Simulation summary

tetragonal CuBe2AlTe4 (I-4) / DFT-r2SCAN / volume: 24.9 Å³/atom
CuBe3GaO5 (P3m1) / DFT-r2SCAN / volume: 8.4 Å³/atom
rhombohedral KYHf2N4 (R-3m) / DFT-r2SCAN / volume: 14.1 Å³/atom
CaB2C16 (Cm), no spin / DFT-r2SCAN / volume: 11.5 Å³/atom
orthorhombic WRe8Ir (Amm2) / DFT-r2SCAN / volume: 14.8 Å³/atom
cubic Ru2ZrGe (Fm-3m) / r2SCAN+rVV10 / volume: 15.1 Å³/atom
tetragonal YPt3B (P4mm) / DFT-r2SCAN / volume: 15.8 Å³/atom
Ca2Si5N8 (Cc) / DFT-r2SCAN / volume: 12.0 Å³/atom
orthorhombic BaPb2F6 (Immm) / r2SCAN+rVV10 / volume: 17.9 Å³/atom
orthorhombic bismuth sulphide (Bi2S3) (Pnma) / HSE06+D3 / volume: 23.6 Å³/atom [lab value: volume 25.11 Å³/atom (diffraction)]
hexagonal Rb4Pt3S5 (P63/mcm) / DFT-r2SCAN / volume: 27.1 Å³/atom
hexagonal MgZn2O3 (P63mc) / DFT-r2SCAN / volume: 11.8 Å³/atom
triclinic Ba6Ga2N6H3F (P-1) / SCAN / volume: 18.3 Å³/atom
monoclinic MgTaVIr3Sb3 (Cm) / DFT-r2SCAN / volume: 19.4 Å³/atom
tetragonal RbNi2P2 (I4/mmm) / DFT-r2SCAN / volume: 19.7 Å³/atom
trigonal Ag2InAlO4 (P-3m1) / DFT-r2SCAN / volume: 12.8 Å³/atom